Calculated properties

PW91 run on PtIr2PdGe2Si2 (Pm, No. 6) finished: cell volume per atom = 15.7 Å³ per atom
PBEsol run on YRu3AlSi (P-6m2, No. 187), Sc replacing Y, 1 in 6 finished: substitution energy = 0.69 eV
HSE06@PBE run on SnSSe (P63mc, No. 186) finished: theoretical E_gap = 1.19 eV; vs lab value: SnSSe (alloy, P-3m1): band gap = 1.59 eV (nanostructure, diffuse reflectance)
PBE run on InScO3 (R3c), (11-20) surface, 8.2 Å film finished: surface energy = 1.24 J/m²
PBE run on WGeSi (Cmcm, No. 63) finished: cell volume per atom = 14.6 Å³ per atom
LDA run on Ni2TlS2 (101) (I4/mmm, No. 139), 7.1 Å film finished: mean density of states in a window of roughly ±0.2 eV centred on EF = 0.900 states/eV per atom
SevenNet-0 (machine-learned potential) run on Ge2SnN4 (Cc, No. 9) finished: incompressibility = 136 GPa
rev-vdW-DF2 run on PtPdSi2 (100) (Pmn21, No. 31), 8.8 Å film finished: surface energy = 1.70 J/m²